| Compound | Space group | Case | Theory | Calculated band gap [eV] | observed |
|---|---|---|---|---|---|
| InSnBr3 | R-3 | (11-20) surface, t_film = 7.8 Å | HSE | 2.51 | - |
| Mn5ZnGa2 | I4/mmm | (100) surface, t_film = 3.8 Å | r2SCAN+SOC | 0.00 | - |
| Sb2Se3S | Cm | - | DSH | 1.36 | - |
| MnCuGa | P-6m2 | (11-20) surface, t_film = 6.1 Å | PBEsol+DMFT | 0.00 | - |
| Ge2SeTe | Pmc21 | - | HSE | 1.03 | - |
| ordered Hg0.4Zn0.6Se0.6Te0.4 | R3m | (11-20) surface, t_film = 6.3 Å | HSE12 | 2.30 | - |
| CsCl-type iron monosilicide | - | (110) surface, t_film = 13.5 Å | rMS-RPBEl | 0.00 | bulk FeSi (P213): band gap = 0.06 eV (electrical transport) |
| NbPt2 | Immm | (110) surface, 9.1 Å film | HSE | 0.00 | - |
| BaAu2SnS4 | I222 | (010) surface, t_film = 7.7 Å | HSE | 2.95 | - |
| AuZn4Ga | P4/mmm | (110) surface, t_film = 9.7 Å | HSE | 0.00 | - |
| Ga2PBi | I-42d | (110) surface, t_film = 6.2 Å | HISS | 0.57 | - |
| AgInBi | Immm | (001) surface, t_film = 5.9 Å | DFT-LDA | 0.00 | - |
| AuAl | Pnma | (010) surface, 3.5 Å film | GGA-PBEsol | 0.00 | bulk AuAl (monoclinic B31, P21/m): band gap = 0 eV (metallic, no gap) |
| BaRa3Te4 | Pm-3m | - | HSEsol+SOC | 2.00 | - |
| ordered In0.8Ga0.2P0.8As0.2 | Imm2 | (100) surface, t_film = 6.2 Å | HSE | 0.95 | - |
| MgBeSn2As4 | I-4 | - | QSGW | 1.49 | - |
| MgCuHfO4 | Imma | - | r²SCAN | 0.00 | - |
| Co4AgAl5 | P4/mmm | (110) surface, 8.0 Å film | r2SCAN+rVV10 | 0.00 | - |
| AuCoO2 | R-3m | - | r2SCAN+rVV10 | 0.55 | - |
| Mg2Sc3Pd4 | P-3m1 | - | HISS | 0.00 | - |
| Hf3Rh4In | C2/m | - | HSE | 0.00 | - |
| WSiO4 | I41md | - | AM05 | 0.38 | - |
| Mg2CdTe3 | Cc | - | HSE | 2.65 | - |
| HfCu2In | - | (110) film, about 9 Å thick, with Ni for the outermost Cu | HISS | 0.00 | - |